Crystal	Space group	System	Functional	Remark	Result	experiment
Mn3Co6Al2Sb	P-3m1	-	DFT-PBE	-	mean density of states in a window of roughly ±0.4 eV centred on E_F 0.459 states/eV per atom; maximum atom-resolved spin moment 2.935 μB	-
HfTaAl3C4	P-6m2	uniaxial strain ∥ [1-100]: +1.6%	DFT-PBEsol	-	mean density of states in a window of roughly ±0.4 eV centred on E_F 0.133 states/eV per atom; energy relative to the unstrained structure 3.013 meV atom⁻¹; uniaxial stress (tension positive) 5.549 GPa	-
Ta3Fe3S8	R-3m	-	DFT-PBE	-	mean density of states in a window of roughly ±0.4 eV centred on E_F 0.809 states/eV per atom; spin polarization near E_F -45.45 %; maximum atom-resolved spin moment 2.549 μB	-
Hf5CuSn3	P63/mcm	uniaxial [0001] strain of +2.4%, laterally clamped	DFT-PBEsol	-	mean density of states in a window of roughly ±0.4 eV centred on E_F 0.734 states/eV per atom; energy relative to the unstrained structure 7.954 meV atom⁻¹; uniaxial stress (tension positive) 5.312 GPa	-
tellurium (Te)	C2/m	-	PBE+D3(BJ)	-	mean density of states in a window of roughly ±0.4 eV centred on E_F 0.512 states/eV per atom; structural energy difference relative to the P3221 form 16.44 meV atom⁻¹	-
PdNi2	I4/mmm	spins antiparallel between neighbouring (100) planes	WC	doubtful	mean density of states in a window of roughly ±0.4 eV centred on E_F 2.048 states/eV per atom	-
Hf2Ti2AlN3	P-3m1	-	PW91	-	mean density of states in a window of roughly ±0.4 eV centred on E_F 0.297 states/eV per atom	-
Si8C7Ge	Pm	+0.75% uniaxial strain along [001]	DFT-r2SCAN	-	mean density of states in a window of roughly ±0.4 eV centred on E_F 0.074 states/eV per atom	-
nickel (Ni)	I4/mmm	-	DFT-PBE	doubtful	mean density of states in a window of roughly ±0.4 eV centred on E_F 1.996 states/eV per atom	-
FePt3	P4/mmm	+1.6% uniaxial strain along [001]	DFT-r2SCAN	-	mean density of states in a window of roughly ±0.4 eV centred on E_F 0.718 states/eV per atom; maximum atom-resolved spin moment 3.538 μB	unstrained FePt3 (Pm-3m): ordered moment = 3.3 μB (for Fe, neutron diffraction)
AlB2Sb3	P3m1	-	vdW-DF-cx	-	mean density of states in a window of roughly ±0.4 eV centred on E_F 0.393 states/eV per atom	-
Au9Ag2PdIn3	P3m1	-	DFT-PBE	-	mean density of states in a window of roughly ±0.4 eV centred on E_F 0.339 states/eV per atom	-
PdAu2In3	Cmmm	-3% biaxial strain in the (100) plane, other dimensions held	DFT-r2SCAN	doubtful	mean density of states in a window of roughly ±0.4 eV centred on E_F 0.337 states/eV per atom; energy relative to the unstrained structure 23.20 meV atom⁻¹	-
PdCo3Si8	Cmmm	-	DFT (LDA)	-	mean density of states in a window of roughly ±0.4 eV centred on E_F 0.268 states/eV per atom	-
FePtNi2	Pmm2	-	RPBE	-	mean density of states in a window of roughly ±0.4 eV centred on E_F 0.941 states/eV per atom; spin polarization near E_F -55.96 %; maximum atom-resolved spin moment 3.148 μB	-
AuSbAsCl	P3m1	-	DFT (LDA)	-	mean density of states in a window of roughly ±0.4 eV centred on E_F 0.449 states/eV per atom	-